First-principles data

L10 CoPt, without spin polarization by rSCAN → computed band gap 0.0 eV; vs observed: CoPt (phase not stated): band gap 0 eV (metallic, no gap)
Al4PN3 (No. 215) by B3LYP (remark: doubtful: the step to a band edge, which was taken from another method's bands, may not hold here) → computed band gap 1.2 eV
Mg2TiGeO6 (R3), +1% uniaxial strain along [0001] by DFT-HSE06 → computed band gap 5.1 eV
Mg3ZnO4 (Pmmm), +2.25% shear strain between [001] and [100] by DFT-PBE → computed band gap 2.8 eV
lead(II) bromide (PbBr2) (No. 136), +0.5% (001) biaxial strain by HSE06@PBE → computed band gap 3.1 eV; vs observed: unstrained PbBr2 (Pnma): optical gap 3.97 eV (8 K, polarized reflectance)
ordered W0.5Mo0.5O3 (No. 74), under 6 GPa pressure by optB88-vdW (remark: doubtful: the gap is so narrow that the bands may be crossed or inverted) → computed band gap 0.1 eV
ZrSiC2 (No. 160) by GW (G0W0 from PBEsol) → computed band gap 1.4 eV
cubic aluminium fluoride, relaxed from Pm-3m by GW (G0W0 from PBEsol) → computed band gap 12.2 eV; vs observed: AlF3 (R-3c): band gap 11.0 eV (approximate value)
LiO4I (No. 88) by GW (G0W0 from PBE) → computed band gap 4.8 eV
silica (SiO2) (No. 33), +2.25% [100]/[010] shear strain by DFT-PBEsol → computed band gap 5.8 eV; vs observed: unstrained SiO2 (phase not stated): band gap 9.0 eV (indirect)
WZ indium phosphide, uniaxial [1-100] strain of +0.8% by HSE06@PBE → computed band gap 1.4 eV; vs observed: InP (P63mc): band gap 1.42 eV (nanostructure, 300 K, photoluminescence)
ordered GeS0.375Se0.625 (No. 12), under 0.5 GPa pressure by DFT-PBE → computed band gap 0.0 eV